Formula, Space group, lab value, Theory, Formation enthalpy [eV/atom]
L12 Cu3Au, -, formation enthalpy -26.8 kJ/mol (L12), r2SCANh, -0.1
rutile MnF2, P42/mnm, "formation enthalpy -189 kcal/mol, or -2.73 eV/atom (single crystal, 298 K)", DFT (r2SCAN), -2.9
EuB6, Pm-3m, -, optB86b-vdW, -0.5
L12 ThRh3, -, formation enthalpy -241 kJ/mol (high-temperature direct synthesis calorimetry), DFT (r2SCAN), -0.7
calcite-type MgCO3, -, "formation enthalpy -1095.8 kJ/mol, or -2.2714 eV/atom (298 K)", vdW-DF3-opt2, -2.2
C40 VSi2, P6422, "formation enthalpy -122 kJ/mol (298 K, Knudsen effusion mass spectrometry)", LAK, -0.4
Li2Pt3B, P4332, -, HSEsol, -0.6
orthorhombic SiS2, Ibam, formation enthalpy -250.6 kJ/mol (298 K), optB86b-vdW, -0.7